{"compound": "W3TlO9", "space_group": "P6mm, #183", "system": "-2.4% (10-10) biaxial strain", "method": "GGA-PBE", "volume [Å³/atom]": 13.8}
{"compound": "LiInO2", "space_group": "I41/amd", "system": "-2.4% biaxial strain in the (001) plane", "method": "PBE+D3(BJ)", "theoretical band gap [eV]": 1.90, "experiment": "unstrained LiInO2 (tetragonal, I41/amd): band gap = 4.0 eV (powder, UV-vis diffuse reflectance)"}
{"compound": "Zr3NbO8", "space_group": "Pmmm", "method": "SevenNet-l3i5 (machine-learned potential)", "lowest optical phonon at the zone centre (negative if imaginary) [cm⁻¹]": -209.7}
{"compound": "CaHgSn2", "space_group": "P4/mmm", "method": "optB88-vdW", "density of states within about 0.2 eV of the Fermi level [states/eV per atom]": 0.476}
{"compound": "Cu5Sn3", "space_group": "P-6m2, #187", "method": "SevenNet-l3i5 (machine-learned potential)", "volume [Å³/atom]": 17.1}
{"compound": "Li2PbMgP2O8", "space_group": "P-3, #147", "method": "GGA-PBE", "shear modulus (Hill average) [GPa]": 49.84, "Young's modulus (Hill average) [GPa]": 126.3, "elastic constant C11 [GPa]": 164.3, "elastic constant C12 [GPa]": 62.45, "elastic constant C13 [GPa]": 54.14}
{"compound": "B2 cobalt aluminide", "method": "GGA-PBEsol", "resistivity times mean free path, ρλ (in the basal plane) [10⁻¹⁶ Ω m²]": 16.65, "resistivity times mean free path, ρλ (along c) [10⁻¹⁶ Ω m²]": 16.72}
{"compound": "hieratite (potassium hexafluorosilicate)", "system": "uniaxial strain ε = -0.8% along [001]", "method": "PBE+D3", "mean electron effective mass [m_e]": 0.57}
{"compound": "Pb2ZrTiO6", "space_group": "I4mm", "method": "GGA-PBEsol", "remark": "doubtful", "mean electron effective mass [m_e]": 0.82}
{"compound": "Au3Ag4In5", "space_group": "Cm, #8", "system": "-0.75% (010) biaxial strain", "method": "r²SCAN", "volume [Å³/atom]": 20.2}
{"compound": "ordered Mg0.5Zn0.5O", "space_group": "R3m, #160", "system": "-0.75% (10-10) biaxial strain", "method": "GGA-PBEsol", "volume [Å³/atom]": 11.8}
{"compound": "V2NbCN2", "space_group": "Immm, #71", "method": "GGA-PBEsol", "density of states within about 0.2 eV of the Fermi level [states/eV per atom]": 0.649}
{"compound": "Ni3SO6", "space_group": "R3", "method": "SevenNet-0 (machine-learned potential)", "remark": "not the ground state; without LO-TO splitting", "highest zone-center phonon frequency [cm-1]": 796}
{"compound": "WS3 (tungsten trisulfide)", "space_group": "Pm-3m, #221", "method": "PET-OMAD-S (machine-learned potential)", "volume [Å³/atom]": 25.0}
{"compound": "rhombohedral double perovskite Ba2BiSbO6", "system": "+1.6% (10-10) biaxial strain", "method": "WC", "remark": "without LO-TO splitting", "highest zone-center phonon frequency [cm-1]": 626}
{"compound": "Fe3Co2Ni", "space_group": "P4/mmm, #123", "system": "uniaxial strain ∥ [001]: +3%, transverse dimensions constant", "method": "GGA-PBE", "net magnetic moment [μB/atom]": 2.05}
{"compound": "Hf3N4 (hafnium(IV) nitride)", "space_group": "I-43d, #220", "method": "HSE06@PBE", "theoretical smallest direct gap [eV]": 3.069, "experiment": "Hf3N4 (cubic Th3P4 type, I-43d): band gap = 1.8 eV (nearly direct; spectroscopy combined with theory, soft X-ray spectroscopy)"}
{"compound": "RbCuO", "space_group": "I4/mmm, #139", "system": "I-4m2 symmetry prior to optimization", "method": "r²SCAN", "volume [Å³/atom]": 21.9, "experiment": "volume = 22.04 Å³/atom (diffraction)"}
{"compound": "InPb4Te5", "space_group": "I4/mmm, #139", "system": "uniaxial strain ε = -1% along [100]", "method": "MACE-MPA-0 (machine-learned potential)", "energy relative to the unstrained cell [meV/atom]": 0.424, "uniaxial stress, positive in tension [GPa]": -0.394}
{"compound": "HfVO4", "space_group": "Pc, #7", "method": "GGA-PBE", "density of states within about 0.4 eV of the Fermi level [states/eV per atom]": 0.334, "spin polarisation near the Fermi level [%]": 99.36, "largest spin moment on one atom [μB]": 0.987}
{"compound": "Mg6Mn16Ge6Si", "space_group": "Fm-3m, #225", "method": "GGA-PBE", "net magnetic moment [μB/atom]": 1.39}
{"compound": "Fe2Co3Ni3", "space_group": "P-4m2, #115", "system": "sheared by +4.5% between the [110] and [001] axes", "method": "GGA-PBEsol", "mean distance to the nearest neighbour [Å]": 2.407, "shortest distance from Co to its first shell of neighbours [Å]": 2.402, "longest distance from Co to its first shell of neighbours [Å]": 2.503}
{"compound": "NbVO4", "space_group": "Pmn21, #31", "system": "uniaxial strain ε = +1.5% along [010]", "method": "r2SCAN+rVV10", "net magnetic moment [μB/atom]": 0.33}
{"compound": "PbSnSe2", "space_group": "R-3m", "method": "GGA-PBEsol", "density [g/cm³]": 7.379, "mean distance to the nearest neighbour [Å]": 2.992, "lattice constant a [Å]": 4.253, "lattice constant c [Å]": 20.86, "mean distance from the Se site to its 6 nearest neighbours [Å]": 3.009}
{"compound": "AsSb3", "space_group": "Cm, #8", "method": "rVV10", "shortest distance from As to its first shell of neighbours [Å]": 2.708, "longest distance from As to its first shell of neighbours [Å]": 2.787}
{"compound": "TiO2 (titanium dioxide)", "space_group": "P21/c, #14", "system": "lattice fixed to that of HfO2", "method": "PBE0", "theoretical band gap [eV]": 4.82, "experiment": "unstrained TiO2 (phase not stated): band gap = 3.0 eV (298 K)"}
{"compound": "CsAlO2 (cesium aluminate)", "space_group": "Fd-3m, #227", "system": "+2% (001) biaxial strain", "method": "PET-OMat-S (machine-learned potential)", "volume [Å³/atom]": 17.5, "experiment": "unstrained CsAlO2 (Fd-3m): volume = 16.60 Å³/atom (diffraction)"}
{"compound": "ordered ZnS0.25Se0.5Te0.25", "space_group": "P3m1, #156", "system": "+2.4% (0001) biaxial strain", "method": "GW (G0W0@PBE)", "theoretical smallest direct gap [eV]": 1.243}
{"compound": "CdPbAsCl", "space_group": "P3m1, #156", "method": "vdW-DF-cx", "volume [Å³/atom]": 26.8}
{"compound": "fluorite-type Al2Cu", "system": "starting from the Fm-3m structure", "method": "MACE-MPA-0 (machine-learned potential)", "volume [Å³/atom]": 16.2, "experiment": "Al2Cu (I4/mcm): volume = 14.96 Å³/atom (diffraction)"}
{"compound": "Au (gold)", "space_group": "Im-3m, #229", "method": "revPBE", "volume [Å³/atom]": 18.5, "experiment": "Au (Fm-3m): volume = 16.96 Å³/atom (diffraction)"}
{"compound": "VWSe4", "space_group": "P-6m2, #187", "method": "LDA", "density of states within about 0.2 eV of the Fermi level [states/eV per atom]": 0.562, "spin polarisation near the Fermi level [%]": -5.75, "largest spin moment on one atom [μB]": 0.148}